Computed values

Calculations on PtLi7 in Fm-3m, cubic (+3% biaxial (001) strain at constant perpendicular cell length) with LDA (remark: doubtful: the k-mesh, or the interpolation on it, may be too coarse) yield an average DOS within approximately ±0.2 eV of the Fermi level of 0.361 states/eV per atom.
With HSE, we obtain for MgBi2O6 in C2/m a calculated bandgap energy of 1.28 eV. Measurements on MgBi2O6 (trirutile, P42/mnm) find a band gap of 1.66 eV (powder, UV-Vis diffuse reflectance).
Calculations on Be4ZnSe5 in I-4m2, tetragonal with mBEEF (remark: doubtful: it includes the strain energy of another functional's geometry) yield a ΔE_f of -0.85 eV per atom.
Calculations on Hf2O in P-3m1, trigonal with GGA-PBEsol yield an average DOS within approximately ±0.2 eV of the Fermi level of 0.264 states/eV per atom, a mean magnitude of the group velocity on the Fermi surface of 5.849 10⁵ m/s, a G_VRH of 108.5 GPa, a Hill Young's modulus E_H of 274.3 GPa, a C11 of 340.8 GPa and a C12 of 108.8 GPa.
With GGA-PBEsol, we obtain for NbMnGaC in P-6m2, hexagonal a magnetic moment per atom of 0.20 μB/atom.
Calculations on Cd2Zn3Te2O3 in P1, triclinic with HSE yield a calculated bandgap energy of 0.86 eV.
Calculations on Mg7Ga in P-6m2 with GGA-PBEsol yield an average DOS within approximately ±0.2 eV of the Fermi level of 0.414 states/eV per atom, a G_VRH of 16.47 GPa, a Hill Young's modulus E_H of 43.49 GPa, a C11 of 59.52 GPa, a C12 of 27.48 GPa and a C13 of 31.98 GPa.
Calculations on Ba3Sr2CaPd3Ag3 in C2, monoclinic with r²SCAN yield a minimum first-shell distance around Ca of 3.140 angstrom and a distance from calcium to the furthest atom in its first coordination sphere of 3.536 angstrom.
With r²SCAN, we obtain for Nb3W4Mo in P4/mmm, tetragonal a cell volume per atom of 16.6 Å^3/atom.
With GGA-PBEsol, we obtain for Fe2CoGe in F-43m, cubic (under biaxial strain of -2% in the (110) plane) a magnetic moment per atom of 1.24 μB/atom. When unstrained Fe2CoGe (F-43m) is measured, the saturation moment per atom is 1.25 μB (polycrystal, 5 K, SQUID magnetometry at 5 T).
With r²SCAN, we obtain for BaSrZrTiO6 in F-43m, cubic (+3% uniaxial deformation along [001]) a density ρ of 5.594 g/cm³, a nearest-neighbor distance averaged over all atoms of 2.167 angstrom, a minimum first-shell distance around Sr of 2.856 angstrom, a distance from strontium to the furthest atom in its first coordination sphere of 2.909 angstrom and a strain averaged over the two transverse directions of -0.645 %.
With MACE-MPA-0 (machine-learned potential), we obtain for WMoP2Sb2 in Cm, monoclinic (under biaxial strain of -1.2% in the (001) plane) an E_strain of 3.327 meV atom⁻¹ and a half-trace of the in-plane stress tensor (compression negative) of -2.508 GPa.
Calculations on Na8Mo2N4SO3 in P1, triclinic (under 5 GPa pressure) with GGA-PBEsol yield an electron effective mass of 0.99 m₀.
Calculations on orthorhombic tin monoselenide in Pnma, orthorhombic (+1.12% shear deformation between [010] and [001]) with OFR2 yield an electron effective mass of 0.22 m₀.
Calculations on zinc sulphide in P63/mmc, hexagonal with MS2 (remark: doubtful: it includes the strain energy of another functional's geometry) yield an energy difference ΔE with respect to the wurtzite phase of 304.3 meV atom⁻¹.
Calculations on Pt2NiCu2Al5 in Cm, monoclinic with MACE-MPA-0 (machine-learned potential) yield a G_VRH of 64.01 GPa, a Hill Young's modulus E_H of 165.8 GPa, a Voigt-Reuss-Hill Poisson ratio ν_VRH of 0.295, a polycrystalline longitudinal sound velocity of 5.232 km/s, an aggregate shear-wave velocity V_S of 2.820 km/s and a θ_D from elastic constants of 382.9 K.